Simulation summary

Calculations on substitutional Sc on the Nb site (Sc_Nb) in MoW6Nb (No. 123) (substituted fraction x = 1/4) with MACE-MPA-0 (machine-learned potential) yield a substitution energy of 0.88 eV.

Calculations on substitutional Ca on the Ba site (Ca_Ba) in Cu2YBaGe2 (No. 164) (substituted fraction x = 1/4) with r²SCAN yield a lattice constant a of 4.327 Å, a lattice constant c of 8.010 Å, a mean distance from the doped site to its 20 nearest neighbours of 3.747 Å and a change in volume per atom of -2.428 %.

With TASK, we obtain for LuLiSTe (No. 156) a hole mass (harmonic mean over directions) of 0.411 m_e.

With r²SCAN, we obtain for Pb substituting for Sb in Ni3Sb (Pm-3n) (1 in 8) a substitution energy of 1.39 eV.

As measured, PtGe2 (Pnnm) has a = 5.779, b = 6.197, c = 2.914 Å (diffraction, on the paper's own axes). With PBEsol, we obtain for PtGe2 (platinum digermanide) (No. 58) a lattice constant a of 5.765 Å, a lattice constant b of 6.216 Å and a lattice constant c of 2.922 Å.

Calculations on BiSc3Se6 (No. 11) with PBEsol yield an energy of formation of -1.34 eV/atom.

With HSE06+D3, we obtain for BiSc2SbTe6 (No. 6) a mean spacing of the layers of 10.20 Å.

Calculations on Sr2Ga3 (Fdd2) with PBEsol yield an elastic Debye temperature of 243.2 K.

With vdW-DF2, we obtain for Ga9TiSc2 (No. 123) a density of states within about 0.4 eV of the Fermi level of 0.418 states/eV per atom.

With HISS, we obtain for the (010) surface of Ba3SiI2 (Fddd) (3.5 Å film) an electron affinity of 1.89 eV.

With vdW-DF3-opt2, we obtain for Si substituting for Ga in rock-salt GaTe (Fm-3m) (1 in 27) (remark: doubtful) a density of states within about 0.4 eV of the Fermi level of 0.481 states/eV per atom.

Calculations on Cu3Ni2Pt (No. 156) with PBEsol+DMFT yield a largest lasting moment of a d shell in the paramagnet of 0.394 μB, a largest instantaneous moment of a d shell of 1.034 μB and a mass enhancement of the quasiparticles of 2.138.